First-principles data

| compound | symmetry | case | functional | remark | result | experimental value |
|---|---|---|---|---|---|---|
| ZrSrSi2O7 | C2 | -1% biaxial strain parallel to (001) | MGGAC | - | computed E_g^dir 5.683 eV | - |
| potassium tellurite | Cc | - | DFT (PBEsol) | - | B_0 24 GPa | - |
| magnesium sulphide | R3m | - | DFT (PBEsol) | - | G_VRH 18.07 GPa; Young's modulus E in the Hill approximation 49.15 GPa; C11 85.56 GPa; C12 49.84 GPa; C13 42.43 GPa | - |
| SnZn2SiO6 | R3 | - | N12-SX | - | computed E_g^dir 4.259 eV | - |
| Au2MgF8 | C2/m | -4.5% biaxial strain parallel to (001) | PBE0 | - | computed electronic band gap 4.67 eV | - |
| ZnRh2Hf | P4/mmm | - | DFT (PBEsol) | - | B_0 203 GPa | - |
| rock salt zinc(II) selenide | - | +2% biaxial strain parallel to (001) | mBEEF | - | computed electronic band gap 0.00 eV | ZnSe (F-43m): band gap = 2.7 eV (p-type) |
| Zr2S2SeTe | P3m1 | +0.5% biaxial strain parallel to (0001) | OFR2 | - | average DOS within approximately ±0.2 eV of the Fermi level 0.241 states/eV per atom | - |
| Ag2BaSi2 | I4/mmm | (110) biaxial strain, ε_∥ = +2%, ε_⊥ = 0 | PET-OMat-S (machine-learned potential) | without LO-TO splitting | top zone-centre optical mode 321 cm^-1 | - |
| GaAlInSc2N5 | Cm | - | r2SCAN meta-GGA | - | formation energy -1.09 eV per atom | - |
| Rh9MoCr2 | P-3m1 | - | WC | - | magnetic moment 0.27 μB/atom | - |
| Cd3ZnTe4 | R3m | - | DFT (PBEsol) | - | directionally averaged hole effective mass (harmonic mean) 0.148 m0; G_VRH 15.64 GPa; Young's modulus E in the Hill approximation 41.82 GPa; C11 66.31 GPa; C12 31.47 GPa | - |
| AlGaIn3As5 | Cm | - | r2SCAN-L | - | electron effective mass 0.03 m0 | - |
| SnPtPd2 | P4/mmm | -1.5% biaxial strain parallel to (001) | DFT (PBEsol) | - | min. optical phonon freq. at Γ (imag. as negative) 96.63 cm^-1 | - |
| TiScS | P4/nmm | - | HSE06 hybrid DFT | - | average DOS within approximately ±0.2 eV of the Fermi level 0.263 states/eV per atom; spin polarization around the Fermi energy -33.75 %; maximum local spin moment 0.706 μ_B | - |
| Ni2V3 | I4/mmm | uniaxial strain ε = +1% along [001] | MEAM (force field) | - | atomic volume 12.7 Å³/atom | - |
| FeSi-type ruthenium monosilicide | - | (001) biaxial strain, ε_∥ = +2.25%, ε_⊥ = 0 | HSE06 hybrid DFT | - | mean nearest-neighbour distance 2.382 angstrom; d_min(Ru–first shell) 2.382 angstrom; first-shell Ru bond distance (max.) 2.920 angstrom | - |
| ZnLuPO | R-3m | - | HSE06 hybrid DFT | - | computed electronic band gap 1.77 eV | - |
| ErSr3Mg8 | P-4m2 | - | DFT (PBEsol) | - | atomic volume 29.3 Å³/atom | - |
| CuYOTe | P4/nmm | - | LDA (VWN) | doubtful | directionally averaged hole effective mass (harmonic mean) 0.394 m0 | - |
| MoHg3N4 | Pmn21 | - | DFT (PBEsol) | - | B_0 116 GPa | - |
| BiYLu2O6 | R3 | keeping the Lu2BiSbO6 lattice | r2SCAN meta-GGA | - | static dielectric constant 26.4 | - |
| Zr3GeSn2 | P3m1 | - | HSE06 hybrid DFT | - | computed electronic band gap 0.00 eV | - |
| NbTi5 | P6/mmm | - | DFT (PBEsol) | - | formation energy 0.04 eV per atom | - |
| CdZn3SeS2Te | Cm | - | DFT (PBEsol) | - | electron effective mass 0.12 m0 | - |
| ScTiCu4SiAl | P4/mmm | - | DFT (PBEsol) | - | average DOS within approximately ±0.2 eV of the Fermi level 0.348 states/eV per atom; G_VRH 51.67 GPa; Young's modulus E in the Hill approximation 138.1 GPa; C11 232.0 GPa; C12 67.45 GPa; C13 125.5 GPa | - |
| LaGaSe2 | Pmn21 | - | AM05 | - | directionally averaged hole effective mass (harmonic mean) 0.306 m0 | - |
| InAl3Ga3P4Sb3 | Cm | +1.5% biaxial strain in the (001) plane | DSH | - | computed E_g^dir 1.038 eV | - |
| PtF2Br2 | Cmmm | - | DFT-LDA | - | formation energy -1.17 eV per atom | - |
| Cs3RbSe2 | P-4m2 | at 0.5 GPa | r2SCAN meta-GGA | - | atomic volume 47.0 Å³/atom | - |
| zinc blende ZnO | - | - | TM | - | atomic volume 12.0 Å³/atom | ZnO (P63mc): volume = 11.90 Å³/atom (293 K, diffraction) |
| TiAg | P4/mmm | - | HSE06 hybrid DFT | - | computed electronic band gap 0.00 eV | - |